First-principles data

- wurtzite ZnS, +2.4% biaxial strain in the (0001) plane: Stillinger-Weber (force field) atomic volume 20.2 Å3/atom [experimental value: unstrained ZnS (P63mc): volume = 19.81 Å³/atom (diffraction)]